| Formula | Symmetry | System | Functional | Remark | Calculated smallest direct gap [eV] | observed |
|---|---|---|---|---|---|---|
| Zn5SeTe4 | Imm2 | - | PBEsol+D3(BJ) | - | 1.220 | - |
| Mo2WS5Te | P3m1, no. 156 | under biaxial strain of -0.5% in the (0001) plane | r2SCAN+D3(BJ) | doubtful: the gap is so narrow that the bands may be crossed or inverted | 0.840 | - |
| tetragonal lead titanate | - | -0.75% axial strain in the [110] direction | WC | doubtful: it relaxed to a cell whose proportions differ from the given one's by over 8% | 1.982 | - |
| ZnMgO2 | P4/nmm, no. 129 | -3% (001) biaxial strain, out-of-plane dimension fixed | PBEsol+U | - | 3.522 | ZnMgO2 (alloy, P63mc): band gap = 4.5 eV (film) |